Computed values

Task: estimate the r2SCAN+rVV10 result for the neutral point defect Vac_Co in Ca3CoRhO6 in R-3c (cell size N_atoms = 44).
Answer: net spin moment of the cell 14.99 μB and largest spin moment on one atom 2.937 μB

Task: estimate the r2SCAN+rVV10 result for beta-SrCN2 in R-3m.
Answer: volume 17.0 Å³/atom
Measurements on SrCN2 (R-3m) find a volume of 17.12 Å³/atom (293 K, diffraction).

Task: estimate the HSE06 result for the (100) face of orthorhombic lanthanum yttriate in Pnma (9.1 Å thick film).
Answer: ionization energy 6.05 eV

Task: estimate the r2SCAN+SOC result for the point defect Br_S in HfZrCS in P63mc (1 of 8 replaced).
Answer: density of states within about 0.4 eV of the Fermi level 0.248 states/eV per atom

Task: estimate the WC result for a neutral Ga-on-In antisite in ScInGa2N4 in R-3m (32-atom cell, from the pure elements) (remark: doubtful: it includes the strain energy of another functional's geometry).
Answer: formation energy -0.61 eV

Q: What does PET-MAD-S 1.6 (machine-learned potential) give for La3Y2Sc4Ga6 in F222?
A: The transverse speed of sound in a polycrystal is 2.153 km/s and the elastic Debye temperature is 244.8 K.

Q: What does PBEsol give for a neutral P vacancy (4-fold site) in LiAuP2 in Cc (32-atom cell, from the pure elements)?
A: The formation energy is 1.99 eV.

Q: What does HSE06 give for the point defect Mg_Ag in Y5Rh2Ag in Fmmm (1 of 4 replaced)?
A: The substitution energy is 0.70 eV.